Simulation summary

Task: estimate the r2SCAN result for rhombohedral Pb2ScBiO6 (space group No. 148) (+1.5% axial strain in the [0001] direction).
Answer: m_e* 0.56 m_0

Q: What does DD-r2SCANH give for tetragonal Rb3NbO4 (space group No. 121) ((100) biaxial strain, ε_∥ = +4.5%, ε_⊥ = 0)?
A: The calculated band gap is 6.57 eV.

Task: estimate the r2SCAN result for orthorhombic Mn5Ni (space group No. 38).
Answer: distance from Mn to its farthest first-shell neighbor 2.503 Å

Task: estimate the DD-r2SCANH result for trigonal silver yttrium double molybdate (space group No. 164).
Answer: calculated band gap 6.56 eV

Q: What does HSE06 give for monoclinic Au4Ag2Li3 (space group No. 12)?
A: The N(E) within ~0.2 eV of E_F is 0.221 states/eV per atom.

Task: estimate the PBEsol result for hexagonal Ta4SnC2S (space group No. 187).
Answer: formation energy from the elements -0.63 eV/atom

Task: estimate the r2SCAN result for CsRbK4Cl6 (space group C2/m).
Answer: volume per atom 33.7 Å^3/atom

Q: What does vdW-DF-cx give for rhombohedral PbCdSTe (space group No. 160) (under 1.5 GPa pressure)?
A: The volume per atom is 26.2 Å^3/atom.

As measured, unstrained NbAs (I41md) has a band gap of 0 eV (a metal, no gap).
Q: What does HSEsol give for tetragonal niobium monoarsenide (space group No. 109) (-2.25% axial strain in the [110] direction)?
A: The calculated band gap is 0.00 eV.

Task: estimate the SevenNet-l3i5 (machine-learned potential) result for tetragonal BaZnSn3 (space group No. 107).
Answer: lowest optical phonon frequency at Γ (imaginary shown as negative) 35.71 cm-1

Task: estimate the r2SCAN+D3(BJ) result for monoclinic HfTa2Pt2S10 (space group No. 12) (+1.5% equibiaxial strain in (001)).
Answer: distance from Pt to its farthest first-shell neighbor 2.412 Å and (001) out-of-plane strain -1.397 %

Task: estimate the HSE06+D3 result for rhombohedral C4F6 (space group No. 166) ((0001) biaxial strain, ε_∥ = +3%, ε_⊥ = 0).
Answer: average nearest-neighbor distance 1.312 Å, shortest bond length from F to its first coordination sphere 1.342 Å and distance from F to its farthest first-shell neighbor 1.342 Å

When unstrained SrZnF4 (I41/a) is measured, the refractive index is 1.455 (at 589 nm).
Task: estimate the r2SCAN result for scheelite-type SrZnF4 (+1.5% equibiaxial strain in (100)).
Answer: onset of the high-absorption region (α ≥ 10/μm) 7.061 eV, optical reflectance for 589 nm light 3.715 %, real refractive index (589 nm) 1.478, k at 589 nm 0.000, real refractive index (193 nm) 1.655 and k at 193 nm 0.089

Q: What does HSE06+D3 give for C16H12O2 (space group P21)?
A: The volume per atom is 9.8 Å^3/atom.

Task: estimate the BEEF-vdW result for HP1-SiS2 (space group P21/c) (-1.2% uniaxial strain along [001]).
Answer: calculated min. direct gap 3.636 eV

Q: What does PBEsol give for cubic Ni2GaS4 (space group No. 227)?
A: The lowest optical phonon frequency at Γ (imaginary shown as negative) is 100.3 cm-1.

Task: estimate the PET-OMat-S (machine-learned potential) result for monoclinic Ta3SnO8 (space group No. 3).
Answer: K_0 131 GPa

Q: What does PET-OMat-S (machine-learned potential) give for GeSb2S2Te2 (space group Pmm2)?
A: The formation energy from the elements is -0.06 eV/atom.

Q: What does PBEsol+D3 give for trigonal SrCd2As2 (space group No. 164)?
A: The volume per atom is 24.2 Å^3/atom.

Task: estimate the HSEsol result for tetragonal Ir5Ni3 (space group No. 119).
Answer: N(E) within ~0.2 eV of E_F 1.113 states/eV per atom

As measured, W (Im-3m) has a band gap of 0 eV (a metal, no gap).
Task: estimate the LAK result for cubic wolfram (space group No. 229).
Answer: calculated band gap 0.00 eV

Task: estimate the LDA result for monoclinic Ca2PdIr3Ge2P2 (space group No. 5).
Answer: N(E) within ~0.2 eV of E_F 0.468 states/eV per atom

Task: estimate the HSE06 result for cubic CoW (space group No. 221) (remark: not the ground state).
Answer: net magnetization 1.22 μB/atom

Q: What does PBEsol give for monoclinic Zn6SSe2Te3 (space group No. 6) (+3% equibiaxial strain in (001))?
A: The volume per atom is 25.5 Å^3/atom.